{"compound": "wurtzite gallium arsenide", "space_group": "P6₃mc", "system": "under biaxial strain of +1.5% in the (0001) plane, other dimensions fixed", "method": "DFT (PBEsol)", "calculated smallest direct gap [eV]": 0.210, "measured": "unstrained GaAs (cubic, F-43m): band gap 1.4 eV (298 K)"}
{"compound": "Ga₂Al₂PSb₃", "space_group": "Pm", "system": "(001) biaxial strain, ε = +1.5%", "method": "MACE-MPA-0+D3(BJ) (machine-learned potential)", "remark": "without LO-TO splitting", "top optical phonon [cm⁻¹]": 395}
{"compound": "FeNiO₂", "space_group": "P3m1", "system": "(0001) biaxial strain, ε = -3.6%", "method": "DFT (PBE)", "lattice constant a [Å]": 2.901, "lattice constant c [Å]": 15.48, "density [g/cm³]": 6.469, "mean distance to the nearest neighbour [Å]": 2.101, "shortest distance from Fe to its first shell of neighbours [Å]": 2.097, "longest distance from Fe to its first shell of neighbours [Å]": 2.150}
{"compound": "FeNi₃CuAl₃", "space_group": "P4mm", "method": "PET-OMat-S (machine-learned potential)", "remark": "without LO-TO splitting", "top optical phonon [cm⁻¹]": 356}
{"compound": "GeSiO4", "space_group": "P21/c", "method": "GLLB-SC", "mean electron mass [electron masses]": 0.39}
{"compound": "Sn4S7Se", "space_group": "R3m", "method": "DFT (PBE)", "mean electron mass [electron masses]": 0.43}
{"compound": "RuCo₂Si₆", "space_group": "P3̄m1", "method": "r2SCAN meta-GGA", "lattice constant a [Å]": 3.771, "lattice constant c [Å]": 9.687, "density [g/cm³]": 5.394, "mean distance to the nearest neighbour [Å]": 2.286}
{"compound": "tungsten disulfide (WS₂)", "space_group": "P6₃/mmc", "system": "(0001) biaxial strain, ε = +2.4%", "method": "DFT-LDA", "volume [Å³ per atom]": 18, "measured": "unstrained WS2 (P63/mmc): volume 17.68 Å³/atom (diffraction)"}